Formula & Space group & System & Functional & Remark & top zone-centre optical mode [1/cm] & experiment \\
\hline
KAgBr2 & P4/nmm & - & DFT-PBEsol & without LO-TO splitting & 174 & - \\
trigonal silver fulminate (AgNCO) & R$\bar{3}$, rhombohedral & - & r2SCAN+D3(BJ)-ATM & without LO-TO splitting & 2182 & - \\
In$_{5}$AlP$_{4}$As$_{2}$ & P3m1, trigonal & - & DFT (r2SCAN) & without LO-TO splitting & 458 & - \\
delafossite YCuO$_{2}$ & R$\bar{3}$m, rhombohedral & - & DFT-PBEsol & without LO-TO splitting & 674 & - \\
Ag$_{3}$SnF$_{7}$ & Cm, monoclinic & under an applied pressure of 2 GPa & DFT-PBEsol & without LO-TO splitting & 515 & - \\
In$_{3}$AlAs$_{2}$Sb$_{2}$ & Pmm2, orthorhombic & +3% strain applied along the [010] axis & GAM & without LO-TO splitting & 292 & - \\
Ta$_{2}$Si & I4/mcm, tetragonal & -1.2% equibiaxial strain in (110) & PET-OMAD-S (machine-learned potential) & without LO-TO splitting & 429 & - \\
CaRhCl$_{6}$ & R$\bar{3}$m, rhombohedral & - & DFT (r2SCAN) & without LO-TO splitting & 328 & - \\
Pb2IrO3 & Immm & - & HSEsol & without LO-TO splitting & 807 & - \\
LiO & P4$_{2}$/mnm, tetragonal & +0.8% strain applied along the [100] axis & AM05 & without LO-TO splitting & 863 & unstrained LiO (P63/mmc): highest zone-centre phonon 790 cm⁻¹ (powder, Raman) \\
BaNiF$_{6}$ & R$\bar{3}$m, rhombohedral & +2% uniaxial deformation along [1$\bar{1}$00], cell otherwise fixed & DFT (r2SCAN) & without LO-TO splitting & 629 & - \\
ZrSn$_{3}$S$_{6}$Te$_{2}$ & P3m1, trigonal & - & r2SCAN+D3(BJ) & without LO-TO splitting & 341 & - \\